First-principles data

With r2SCAN, we obtain for CaCoRhGe2 (I-4m2) (remark: metallic, and in good metals electrons carry most of the heat) a B/G ratio of 1.57, a longitudinal sound velocity of 5.22 km s⁻¹, a transverse sound velocity of 3.07 km s⁻¹, a mean sound velocity vm of 3.40 km s⁻¹, a characteristic Debye temperature Θ of 393 K and a κL,min of 0.96 W m-1 K-1.

Calculations on SrIrAl11 (C2/m) with r2SCAN yield a heat of formation of -0.27 eV per atom.

With r²SCAN+rVV10, we obtain for Ag2Br4Cl (C2/m) a C_abs/V of a small sphere in water (400–700 nm) of 13 μm²/μm³ and a C_abs/V of a small sphere in water (700–1350 nm) of 4.1 μm²/μm³.

With r2SCAN, we obtain for La8GaSn2 (C2/m) a 5d-projected electron count per La site in the occupied bands of 2.2, a centre of gravity of the occupied La 5d states with respect to the Fermi energy of -1.30 eV, a 4f-projected electron count per La site in the occupied bands of 0.1, a centre of gravity of the occupied La 4f states with respect to the Fermi energy of -0.95 eV, a 4s-projected electron count per Ga site in the occupied bands of 1.1 and a centre of gravity of the occupied Ga 4s states with respect to the Fermi energy of -5.96 eV.

With r²SCAN shifted to the HSE06 gap, we obtain for LaGdZn2Sb2O2 (P4mm) a computed offset of the absorption onset above the band gap of 1.05 eV, an optical absorption edge at 10 μm⁻¹ (direct transitions only) of 2.41 eV, a coefficient of direct absorption for 589 nm light of 4.0 per μm and an ideal solar cell efficiency for a 0.5 μm thick absorber with direct absorption only of 10.3 %.

Calculations on gallium iodate (P6_3) with r2SCAN yield a mh (∥ ab) of 21 m_e and a c-axis hole mass mh,c of 6.1 m_e.

With r2SCAN, we obtain for Y4GeN3 (P6_3/mmc) a main component Vzz of the EFG tensor at Ge of -24.6 ×10²¹ V/m², an EFG asymmetry parameter η at the Ge site of 0.00, a magnitude of e²qQ/h at the Ge site of 117 MHz and a highest Ge NQR frequency of 19.4 MHz.

Calculations on C3H10N2TeZn (Pbcm) with r²SCAN+rVV10 yield a mean atomic volume of 10.3 Å³/atom. Measurements on it find a volume of 10.63 Å³/atom (293 K, diffraction).